PBE+D3(BJ) run on ordered LaCl1.5I1.5 [Amm2], +1.5% uniaxial deformation along [100] finished: static permittivity = 12.0
RPBE run on BiHf6Sb [P-6m2] finished: density of states within about 0.2 eV of the Fermi level = 1.237 states/eV per atom
SCAN run on ordered Cd0.25Zn0.75S [P3m1] (remark: doubtful: it includes the strain energy of another functional's geometry) finished: energy of formation = -0.91 eV per atom
GFN1-xTB (tight binding) run on ordered Ge0.5Si2.5N4 [R-3m], at 3 GPa (remark: doubtful) finished: hole mass (harmonic mean over directions) = 3.221 m_e
PET-OMAD-S (machine-learned potential) run on BiAgO2 [P4mm], at 1.5 GPa (remark: without LO-TO splitting) finished: top optical phonon = 387 cm⁻¹
PET-OMAD-S (machine-learned potential) run on CdZnSi2O6 [R3] finished: volume = 9.8 Å³ per atom
GGA-PBE run on Zr3TiO8 [I-42m], +1% biaxial strain in the (001) plane finished: strain normal to the (001) plane = -0.627 %
PBE+D3(BJ) run on ordered HfS1.2Se0.8 [Cm] finished: calculated band gap = 0.46 eV [experiment: HfS1.2Se0.8 (alloy, CdI2-type layered hexagonal, P-3m1): band gap 1.66 eV (300 K, optical absorption)]
GGA-PBEsol run on scandium oxide [R-3c], at 4 GPa finished: volume = 11.3 Å³ per atom [experiment: Sc2O3 (Ia-3) at ambient pressure: volume 11.80 Å³/atom (diffraction)]
PET-OMAD-S (machine-learned potential) run on AlScIn2N4 [Pm], +3% (100) biaxial strain, out-of-plane dimension fixed finished: energy relative to the unstrained cell = 25.35 meV/atom, mean in-plane stress, positive in tension = 9.161 GPa
EAM (force field) run on Cu2Ni [I4/mmm] finished: volume = 11.5 Å³ per atom
GGA-PBEsol run on SnSi5Ge6 [P3m1] finished: energy of formation = 0.06 eV per atom
PBE+U run on Ni2Ag2O3 [P212121] finished: net moment = 0.00 μB per atom
rev-vdW-DF2 run on Pb3Sn3SeS2Te3 [Cm] finished: calculated smallest direct gap = 0.312 eV
PBE+U run on AgRh2Mn7O12 [C2] finished: energy of formation = -1.62 eV per atom
WC run on Al2In2P3Sb [Pm] (remark: doubtful: the gap is so narrow that the bands may be crossed or inverted) finished: calculated smallest direct gap = 0.029 eV
RPBE run on Ru3VZr2Si3 [Amm2] finished: density of states within about 0.2 eV of the Fermi level = 0.617 states/eV per atom, spin polarisation near the Fermi level = 24.55 %, largest spin moment on one atom = 1.093 μB
GGA-PBEsol run on zinc metasilicate [Ibam], under biaxial strain of -1.5% in the (001) plane finished: volume = 13.7 Å³ per atom [experiment: unstrained ZnSiO3 (C2/c): volume 11.05 Å³/atom (diffraction)]
GGA-PBEsol run on Mn2LaNaO6 [P4/mmm], -1.6% uniaxial deformation along [110] (remark: not the ground state) finished: net moment = 0.60 μB per atom
GGA-PBEsol run on Cu6Ni2Pt3Co [Pmm2] finished: longest distance from Ni to its first shell of neighbours = 2.661 Å
r²SCAN run on CrWVN3 [P3m1] (remark: doubtful: the cells may be in different spin or electronic states, so their differences needn't come from the stated change) finished: volume = 9.0 Å³ per atom
GGA-PBEsol run on BaFe2NbO6 [R3] finished: density of states within about 0.2 eV of the Fermi level = 0.738 states/eV per atom, spin polarisation near the Fermi level = 21.46 %, largest spin moment on one atom = 3.506 μB
MACE-MPA-0 (machine-learned potential) run on Ni3ISn2N [R3m] finished: shear modulus (Hill average) = 20.87 GPa, Young's modulus (Hill average) = 55.71 GPa, elastic constant C11 = 67.72 GPa, elastic constant C12 = 37.26 GPa, elastic constant C13 = 45.95 GPa, elastic constant C33 = 148.4 GPa
r²SCAN run on GaAgSeTe [Cm], -1.6% uniaxial deformation along [001] finished: density of states within about 0.2 eV of the Fermi level = 0.353 states/eV per atom, mean Fermi velocity = 6.731 10⁵ m/s